Simulation summary

crystal  space group  case  theory  remark  result  measured
monoclinic Sr₂BiSbO₄BrCl  Pm, No. 6  pressurized to 2 GPa  HSE12s  -  calculated E_gap 4.51 eV  -
triclinic Cs₄SrCaMg₂Bi₄  P1, No. 1  -  DFT (r2SCAN)  -  atomic volume 43.3 Å3/atom  -
IrCo4Rh2  R3m  -  DFT (PBEsol)  -  formation energy from the elements 0.09 eV atom⁻¹  -
trigonal VSe₂  P3̄m1, No. 164  in the ferromagnetic phase  vdW-DF-C09  doubtful  magnetic moment per atom 0.19 μB per atom  -
cubic Ne  Im3̄m, No. 229  pressurized to 1.5 GPa  r²SCAN+rVV10  -  atomic volume 13.7 Å3/atom  -
trigonal Co₂Al₃  P3̄m1, No. 164  -  DFT (PBEsol)  -  atomic volume 13.3 Å3/atom  -
rhombohedral CaY₂ZrO₆  R3, No. 146  sheared by +6.75% between the [0001] and [112̄0] axes  DFT (r2SCAN)  doubtful  hole effective mass (harmonic mean over directions) 2.617 m0  -
tetragonal Ni₈Si  I4/mmm, No. 139  -  optB88-vdW  doubtful: it includes the strain energy of another functional's geometry  formation energy from the elements -0.15 eV atom⁻¹  -
delafossite AgInO₂  R3̄m, No. 166  -2% biaxial strain parallel to (112̄0)  DFT (PBEsol)  -  CBM effective mass 0.33 m0  -
Sr2PtCoSi2  P-4m2  +0.8% biaxial strain in the (001) plane  DFT (r2SCAN)  -  atomic volume 24.0 Å3/atom  -
trigonal MgZrN₂  P3m1, No. 156  -  hybrid DFT (HSE06)  without LO-TO splitting  highest-frequency Γ mode without LO–TO splitting 683 1/cm  -
tetragonal Mn₂PtPdNi₂  P4/mmm, No. 123  pressurized to 4 GPa  PBEsol+DMFT  -  largest long-lived d-shell local moment in the paramagnetic state 3.651 μB; max. d-shell μ_inst 3.785 μB  -
cubic Cs₂InCrI₆  Fm3̄m, No. 225  -  MVS  not the ground state  largest atomic spin magnetic moment 3.385 μB  -
Y2Li2In  P4/mbm  -  PET-OMat-S (machine-learned potential)  -  lowest Γ-point phonon frequency excluding acoustic modes (imaginary reported as negative) 51.44 1/cm  -
Ir2Rh4Al3Ga3  Pmmm  +2.4% uniaxial strain along [100], other dimensions held  r²SCAN+SOC  doubtful: the average over energy may be far from the value at the Fermi level itself, and can even change the other way  density of states N(E) averaged over approximately EF ± 0.4 eV 0.335 states/eV per atom  -
tetragonal Cd₂OSe  P4/nmm, No. 129  -  DFT (PBEsol)  -  atomic volume 18.4 Å3/atom  -
tetragonal Co₂Ag  I4/mmm, No. 139  -  DFT (r2SCAN)  doubtful: it relaxed to a cell whose proportions differ from the given one's by over 8%  formation energy from the elements 0.26 eV atom⁻¹  -
BaAl2O4  P6322  -1.2% uniaxial strain along [0001]  hybrid DFT (HSE06)  -  atomic volume 14.8 Å3/atom  unstrained BaAl2O4 (P6322): volume 14.82 Å³/atom (diffraction)
trigonal Cd₅BeS₃Se₃  P3m1, No. 156  -  PET-MAD-S 1.6 (machine-learned potential)  -  Voigt–Reuss–Hill shear modulus 16.34 GPa; E_VRH 44.73 GPa; single-crystal elastic constant C11 73.59 GPa; single-crystal elastic constant C12 45.56 GPa; single-crystal elastic constant C13 42.56 GPa; single-crystal elastic constant C33 107.1 GPa  -
trigonal PbZn₅S₄Se₂  P3m1, No. 156  -  BEEF-vdW  doubtful: the gap is so narrow that the bands may be crossed or inverted  calculated E_gap 0.12 eV  -
CdY  Pm-3m  -  DFT (PBEsol)  -  theoretical density 6.651 g/cm³; mean nearest-neighbour distance 3.196 Å; cell parameter a 3.691 Å; mean Cd-site bond distance (CN = 8) 3.196 Å  a = 3.719 Å (diffraction)
trigonal LuInCr₂O₈  P3̄m1, No. 164  -  DFT (r2SCAN)  -  CBM effective mass 1.30 m0  -
tetragonal Rb₂TlCl₅  I4mm, No. 107  -  DFT (PBEsol)  -  photon energy at which the absorption coefficient reaches 10 μm⁻¹ 2.808 eV; R at 589 nm 11.85 %; refractive index at 589 nm 2.050; k (589 nm) 0.005; refractive index at 193 nm 2.039; k (193 nm) 0.253  -
rhombohedral PbHfS₃  R3c, No. 161  -  hybrid DFT (HSE06)  -  atomic volume 23.8 Å3/atom  PbHfS3 (Pnma): volume 23.40 Å³/atom (diffraction)
hexagonal CaHgAs  P6₃mc, No. 186  in the CaAuAs lattice  DFT (LDA)  -  calculated E_gap 0.00 eV  -
FeCoAl  I4mm  -  DFT (r2SCAN)  doubtful; without LO-TO splitting  highest-frequency Γ mode without LO–TO splitting 351 1/cm  -
PtPdAuGa  P4mm  -  PBEsol+DMFT  -  calculated E_gap 0.00 eV  -
rhombohedral BaNiTe₂O₈  R3̄, No. 148  -  DFT (LDA)  -  largest atomic spin magnetic moment 1.447 μB  -
trigonal CsPdO₆Br  P312, No. 149  +2.25% biaxial strain parallel to (112̄0), zero out-of-plane strain  PET-OMat-S (machine-learned potential)  -  ΔE vs. the undeformed cell 5.998 meV per atom; average in-plane stress (tensile positive) 2.369 GPa  -
Cr4AgZnSe8  F-43m  -  hybrid DFT (HSE06)  -  magnetic moment per atom 0.80 μB per atom  -
MgAl₂O₄ spinel  -  -1.5% biaxial strain parallel to (110)  r²SCANh  -  calculated E_gap 7.20 eV  -
tetragonal In₂B₃N₅  I4̄m2, No. 119  pressurized to 2 GPa  DFT (r2SCAN)  doubtful  hole effective mass (harmonic mean over directions) 0.512 m0  -